First-principles data

According to r²SCAN+U+rVV10, MnCrBr₄ in P2₁2₁2, No. 18 has a largest site-resolved magnetic moment of 4.51 μ_B, a spontaneous magnetization of 0.00 T and an energy of the lowest non-ferromagnetic order relative to the ferromagnetic state of -14 meV per magnetic atom. At the r²SCAN+U level, cubic CsNiI$_3$ in Pm-3m, cubic shows a largest site-resolved magnetic moment of 1.50 μ_B, a spontaneous magnetization of 0.00 T and an energy of the lowest non-ferromagnetic order relative to the ferromagnetic state of -164 meV per magnetic atom. At the r²SCAN level, orthorhombic Ti$_3$In in Pmmn, orthorhombic shows a largest site-resolved magnetic moment of 0.65 μ_B, a spontaneous magnetization of 0.00 T and an unsigned degree of spin polarisation at E$_F$ of 0.0 %. At the r²SCAN+U level, K5Co2F12 in C2/m (remark: the magnetic order is undecided) shows a largest site-resolved magnetic moment of 0.92 μ_B and a spontaneous magnetization of 0.04 T. According to r²SCAN+U, monoclinic Li$_4$Cr$_3$F$_{12}$ in C2, monoclinic (remark: the magnetic order is undecided) has a largest site-resolved magnetic moment of 3.15 μ_B, a spontaneous magnetization of 0.60 T and an energy of the lowest non-ferromagnetic order relative to the ferromagnetic state of 0.0 meV per magnetic atom. At the r²SCAN level, D03 Fe$_3$Ni shows a largest site-resolved magnetic moment of 3.05 μ_B, a spontaneous magnetization of 2.36 T, an unsigned degree of spin polarisation at E$_F$ of 60 % and an energy of the lowest non-ferromagnetic order relative to the ferromagnetic state of 200 meV per magnetic atom. According to r²SCAN, Cu2FeSiS4 in Pmn21 has a largest site-resolved magnetic moment of 3.21 μ_B, a spontaneous magnetization of 0.00 T and an energy of the lowest non-ferromagnetic order relative to the ferromagnetic state of -7 meV per magnetic atom. In experiments on Cu2FeSiS4 (Pmn21), the ordered moment is 2.9 μB (for Fe, 2 K, neutron powder diffraction). At the r²SCAN+U level, orthorhombic LiNiMnO$_4$ in Imma, orthorhombic shows a largest site-resolved magnetic moment of 1.64 μ_B, a spontaneous magnetization of 0.00 T and an energy of the lowest non-ferromagnetic order relative to the ferromagnetic state of -38 meV per magnetic atom. According to r²SCAN+U, monoclinic Ce$_2$YbUO$_6$ in P2$_1$/c, monoclinic has a largest site-resolved magnetic moment of 1.67 μ_B, a spontaneous magnetization of 0.30 T and an energy of the lowest non-ferromagnetic order relative to the ferromagnetic state of 3 meV per magnetic atom. According to r²SCAN, rhombohedral UTa$_2$NbC$_4$ in R-3m, rhombohedral (remark: the magnetic order is undecided) has a largest site-resolved magnetic moment of 1.08 μ_B, a spontaneous magnetization of 0.16 T, an unsigned degree of spin polarisation at E$_F$ of 29 % and an energy of the lowest non-ferromagnetic order relative to the ferromagnetic state of 2 meV per magnetic atom. According to r²SCAN+rVV10, Cs2IrOCl5 in Cmcm has a largest site-resolved magnetic moment of 0.79 μ_B, a spontaneous magnetization of 0.00 T and an energy of the lowest non-ferromagnetic order relative to the ferromagnetic state of -3 meV per magnetic atom. At the r²SCAN+U level, rhombohedral PbMnCl$_6$ in R-3, rhombohedral shows a largest site-resolved magnetic moment of 4.43 μ_B, a spontaneous magnetization of 0.00 T and an energy of the lowest non-ferromagnetic order relative to the ferromagnetic state of -17.2 meV per magnetic atom.